{"formula": "W18O49", "sg": "P2/m", "xc": "revPBE+D3", "a-axis lattice constant [Å]": 14.131, "lattice parameter b [Å]": 3.805, "cell length c [Å]": 17.809, "β [degrees]": 110.61, "experiment": "a = 18.329, b = 3.784, c = 14.037 Å (polycrystal, powder X-ray diffraction, on the paper's own axes)"}
{"formula": "ferroelectric lithium tantalate", "xc": "RPBE", "average volume per atom [Å^3/atom]": 11.2, "experiment": "volume 10.57 Å³/atom (293 K, diffraction)"}
{"formula": "hexagonal YbAgGe", "sg": "#189", "xc": "HSE06+D3", "spin magnetic moment μ_S on the ytterbium atom [Bohr magnetons]": 0.00, "experiment": "ordered moment 1.62 μB (for Yb, neutron diffraction)"}
{"formula": "KTP-type thallium titanyl phosphate", "xc": "HSE06", "average volume per atom [Å^3/atom]": 14.0, "experiment": "volume 13.72 Å³/atom (293 K, diffraction)"}
{"formula": "cubic cadmium sulfide", "sg": "#216", "xc": "r2SCAN", "formation energy [eV per atom]": -0.81, "experiment": "formation enthalpy -148 kJ/mol (give or take 0.022, at 298 K, by oxide melt solution calorimetry)"}
{"formula": "L12 trinickel aluminide", "xc": "r²SCAN0", "formation energy [eV per atom]": -0.40, "experiment": "formation enthalpy -37.5 kcal/mol (L1_2)"}
{"formula": "cubic chromium", "sg": "#229", "xc": "r²SCAN+rVV10", "bulk modulus B_0 [GPa]": 113, "experiment": "bulk modulus 160.1 GPa (293 K)"}
{"formula": "zinc-blende GaSb", "sg": "F-43m", "xc": "HSEsol", "C33 [GPa]": 92.7, "C44 [GPa]": 47.2, "C66 [GPa]": 47.2, "experiment": "C44 43.16 GPa (single crystal, 298 K)"}
{"formula": "L21 Rh2MnSn", "xc": "r2SCAN", "average volume per atom [Å^3/atom]": 15.3, "experiment": "volume 15.27 Å³/atom (diffraction)"}
{"formula": "KPb2Cl5", "sg": "P21/c", "xc": "revPBE+D3", "remark": "it relaxed far from the starting structure", "calculated band gap [eV]": 3.72, "experiment": "band gap 4.79 eV (monoclinic)"}
{"formula": "IrAs3", "sg": "Im-3", "xc": "revPBE", "bulk modulus B_0 [GPa]": 124, "experiment": "bulk modulus 150 GPa (skutterudite)"}
{"formula": "tetragonal CeCoIn5", "sg": "#123", "xc": "optB88-vdW", "a-axis lattice constant [Å]": 4.633, "cell length c [Å]": 7.568, "experiment": "a = 4.613, c = 7.551 Å (tetragonal)"}
{"formula": "pyrite FeS2", "sg": "Pa-3", "case": "on the r2SCAN structure", "xc": "HLE17", "calculated band gap [eV]": 1.28}
{"formula": "D03-ordered triiron aluminide", "xc": "AM05", "a-axis lattice constant [Å]": 5.658, "experiment": "a = 5.78 Å (face-centred cubic)"}
{"formula": "cubic lead", "sg": "#225", "xc": "PBEsol", "C33 [GPa]": 55.9, "C44 [GPa]": 19.9, "C66 [GPa]": 19.9, "experiment": "C44 14.4 GPa (single crystal, 293 K, ultrasonic)"}
{"formula": "Cs2AgBiCl6 double perovskite", "sg": "Fm-3m", "xc": "revPBE+D3", "C33 [GPa]": 38.7, "C44 [GPa]": 8.1, "C66 [GPa]": 8.1, "experiment": "C44 8.6 GPa (give or take 1, at 293 K, by Brillouin light scattering, on a single crystal)"}